Simulation summary

r²SCAN predicts that CsKNaYCl6 (F-43m) has a calculated density of 2.734 g cm⁻³, a mean nearest-neighbor separation of 2.856 Å, an a-axis lattice constant of 10.64 Å and a mean distance between the potassium site and the 12 closest atoms of 3.764 Å.

r²SCAN gives ScMn2B6 (Immm) (collinear AFM, moments changing sign from one (110) plane to the next) a calculated density of 4.683 g cm⁻³ and a mean nearest-neighbor separation of 1.884 Å.

GGA-PBEsol gives Co2CuNi2Al5 (Amm2) a calculated density of 6.131 g cm⁻³, a mean nearest-neighbor separation of 2.459 Å, an a-axis lattice constant of 2.844 Å, a unit cell dimension b of 4.063 Å, a c-axis length of 20.33 Å and a mean distance between the copper site and the 14 closest atoms of 2.663 Å.

r²SCAN predicts that La4Sc2O (I4/mmm) has a calculated density of 5.069 g cm⁻³, a mean nearest-neighbor separation of 2.797 Å, an a-axis lattice constant of 5.034 Å, a c-axis length of 17.10 Å and a mean distance between the scandium site and the 9 closest atoms of 3.538 Å.

r²SCAN predicts that In2AlTe4 (I-4) has a calculated density of 4.983 g cm⁻³, a mean nearest-neighbor separation of 2.712 Å, an a-axis lattice constant of 6.559 Å, a c-axis length of 11.88 Å and a mean distance between the tellurium site and the 3 closest atoms of 2.826 Å.

r²SCAN gives SrCa3SiGe (Cm) a calculated density of 2.928 g cm⁻³, a mean nearest-neighbor separation of 3.059 Å, an a-axis lattice constant of 15.80 Å, a unit cell dimension b of 9.777 Å, a c-axis length of 12.02 Å and a β (conventional cell) of 131.1 °.

GGA-PBEsol predicts that TlBiTe (Pnma) has a calculated density of 8.851 g cm⁻³, a mean nearest-neighbor separation of 3.061 Å, an a-axis lattice constant of 19.71 Å, a unit cell dimension b of 4.488 Å, a c-axis length of 4.589 Å and a mean distance between the thallium site and the 4 closest atoms of 3.347 Å.

r²SCAN predicts that W5Se8 (C2/m) has a calculated density of 10.00 g cm⁻³, a mean nearest-neighbor separation of 2.508 Å, an a-axis lattice constant of 11.79 Å, a unit cell dimension b of 7.248 Å, a c-axis length of 8.374 Å and a β (conventional cell) of 134.0 °.

r2SCAN+D3(BJ) predicts that Ta2SiSeTe (P3m1) has a calculated density of 9.193 g cm⁻³, a mean nearest-neighbor separation of 2.593 Å, an a-axis lattice constant of 3.635 Å, a c-axis length of 9.416 Å and a mean distance between the silicon site and the 6 closest atoms of 2.498 Å.

GGA-PBEsol gives ScAgCu4 (F-43m) a calculated density of 8.283 g cm⁻³, a mean nearest-neighbor separation of 2.570 Å, an a-axis lattice constant of 6.885 Å and a mean distance between the scandium site and the 16 closest atoms of 2.887 Å.

r²SCAN gives B2Al5As4Sb3 (R3m) a calculated density of 4.278 g cm⁻³, a mean nearest-neighbor separation of 2.395 Å, an a-axis lattice constant of 3.990 Å, a c-axis length of 69.37 Å and a mean distance between the boron site and the 4 closest atoms of 2.371 Å.

r²SCAN gives Al6Sb5As (Cm) a calculated density of 4.129 g cm⁻³, a mean nearest-neighbor separation of 2.588 Å, an a-axis lattice constant of 7.467 Å, a unit cell dimension b of 12.94 Å, a c-axis length of 7.467 Å and a β (conventional cell) of 109.4 °.

HSE gives BaSrAl4Te4Se4 (C222) a calculated density of 4.323 g cm⁻³, a mean nearest-neighbor separation of 2.609 Å, an a-axis lattice constant of 6.509 Å, a unit cell dimension b of 11.69 Å, a c-axis length of 11.71 Å and a mean distance between the tellurium site and the 2 closest atoms of 2.629 Å.

HSE gives BaYSe2H (P4/mmm) a calculated density of 4.853 g cm⁻³, a mean nearest-neighbor separation of 2.668 Å, an a-axis lattice constant of 5.542 Å, a c-axis length of 4.292 Å and a mean distance between the hydrogen site and the 2 closest atoms of 2.146 Å.

GGA-PBEsol gives Ce2PdPt5Al4 (Cmmm) a calculated density of 11.63 g cm⁻³, a mean nearest-neighbor separation of 2.652 Å, an a-axis lattice constant of 5.520 Å, a unit cell dimension b of 9.557 Å, a c-axis length of 7.956 Å and a mean distance between the cerium site and the 20 closest atoms of 3.395 Å.

HSE predicts that caesium hexachlorotantalate (F-43m) has a calculated density of 2.923 g cm⁻³, a mean nearest-neighbor separation of 2.532 Å and a mean distance between the tantalum site and the 6 closest atoms of 2.356 Å.

GGA-PBEsol gives Sc3Ag3VTe8 (R-3m) a calculated density of 6.449 g cm⁻³, a mean nearest-neighbor separation of 2.842 Å, an a-axis lattice constant of 7.978 Å, a c-axis length of 21.44 Å and an average Te-site bond length (first coordination sphere) of 2.896 Å.

r²SCAN gives Tl2NiCl5 (I4mm) a calculated density of 4.751 g cm⁻³, a mean nearest-neighbor separation of 2.496 Å, an a-axis lattice constant of 6.993 Å, a c-axis length of 9.216 Å and a mean distance between the thallium site and the 10 closest atoms of 3.414 Å.

HSE gives CaSi4O4 (I41/amd) a calculated density of 1.862 g cm⁻³, a mean nearest-neighbor separation of 1.725 Å, an a-axis lattice constant of 7.274 Å, a c-axis length of 14.59 Å and an average Si-site bond length (first coordination sphere) of 1.699 Å.

r²SCAN gives LuBiSi2O7 (C2) a calculated density of 6.323 g cm⁻³, a mean nearest-neighbor separation of 1.738 Å, an a-axis lattice constant of 6.963 Å, a unit cell dimension b of 9.000 Å, a c-axis length of 4.710 Å and a β (conventional cell) of 100.7 °.

HSE06+D3 gives C8H18N2Se4 (C2/m) a calculated density of 1.987 g cm⁻³, a mean nearest-neighbor separation of 1.201 Å, an a-axis lattice constant of 14.68 Å, a unit cell dimension b of 7.492 Å, a c-axis length of 6.979 Å and a β (conventional cell) of 93.58 °.

GGA-PBEsol gives Zr4IrZn3 (Pmmm) a calculated density of 8.870 g cm⁻³, a mean nearest-neighbor separation of 2.835 Å, an a-axis lattice constant of 3.613 Å, a unit cell dimension b of 4.426 Å, a c-axis length of 8.820 Å and an average Zr-site bond length (first coordination sphere) of 3.007 Å.

r²SCAN predicts that NbMoN2 (Pmma) has a calculated density of 8.652 g cm⁻³, a mean nearest-neighbor separation of 2.200 Å, an a-axis lattice constant of 5.751 Å, a unit cell dimension b of 2.908 Å, a c-axis length of 4.977 Å and a mean distance between the niobium site and the 6 closest atoms of 2.207 Å.

r²SCAN predicts that Hg6S5Te (C2) has a calculated density of 7.521 g cm⁻³, a mean nearest-neighbor separation of 2.583 Å, an a-axis lattice constant of 13.49 Å, a unit cell dimension b of 6.042 Å, a c-axis length of 8.518 Å and a β (conventional cell) of 108.4 °.

GGA-PBEsol predicts that CdMg4S2Se3 (I-4m2) has a calculated density of 3.388 g cm⁻³, a mean nearest-neighbor separation of 2.511 Å, an a-axis lattice constant of 4.154 Å, a c-axis length of 29.01 Å and a mean distance between the magnesium site and the 4 closest atoms of 2.513 Å.

r²SCAN predicts that NiGe3S2Te2 (R-3m) has a calculated density of 6.038 g cm⁻³, a mean nearest-neighbor separation of 2.694 Å, an a-axis lattice constant of 3.886 Å, a c-axis length of 37.59 Å and a mean distance between the nickel site and the 6 closest atoms of 2.524 Å.

r²SCAN gives V7Li (I4/mmm) a calculated density of 5.680 g cm⁻³, a mean nearest-neighbor separation of 2.538 Å, an a-axis lattice constant of 4.219 Å, a c-axis length of 11.94 Å and a mean distance between the lithium site and the 8 closest atoms of 2.602 Å.

r²SCAN predicts that LiAlSn2O6 (Pmm2) has a calculated density of 5.031 g cm⁻³, a mean nearest-neighbor separation of 1.945 Å, an a-axis lattice constant of 3.292 Å, a unit cell dimension b of 9.380 Å, a c-axis length of 3.926 Å and a mean distance between the tin site and the 4 closest atoms of 2.006 Å.

GGA-PBEsol gives Sr3CuMoO6 (C2/c) a calculated density of 5.557 g cm⁻³, a mean nearest-neighbor separation of 2.087 Å, an a-axis lattice constant of 9.609 Å, a unit cell dimension b of 9.847 Å, a c-axis length of 6.552 Å and a β (conventional cell) of 92.11 °.

r²SCAN predicts that La2Ta2C3 (C2/m) has a calculated density of 9.102 g cm⁻³, a mean nearest-neighbor separation of 2.292 Å, an a-axis lattice constant of 12.76 Å, a unit cell dimension b of 3.493 Å, a c-axis length of 6.086 Å and a β (conventional cell) of 114.6 °.

HSE predicts that Cd5BeS3Te3 (Cm) has a calculated density of 5.242 g cm⁻³, a mean nearest-neighbor separation of 2.496 Å, an a-axis lattice constant of 16.07 Å, a unit cell dimension b of 4.297 Å, a c-axis length of 9.970 Å and a β (conventional cell) of 105.0 °.

In the lab, PuZn2 (Fd-3m) shows a density of 10.54 g/cm³ (Cu2Mg type, X-ray density) and a = 7.76 Å (diffraction). GGA-PBEsol predicts that PuZn2 (Fd-3m) has a calculated density of 11.66 g cm⁻³, a mean nearest-neighbor separation of 2.816 Å, an a-axis lattice constant of 7.531 Å and a mean distance between the zinc site and the 6 closest atoms of 2.662 Å.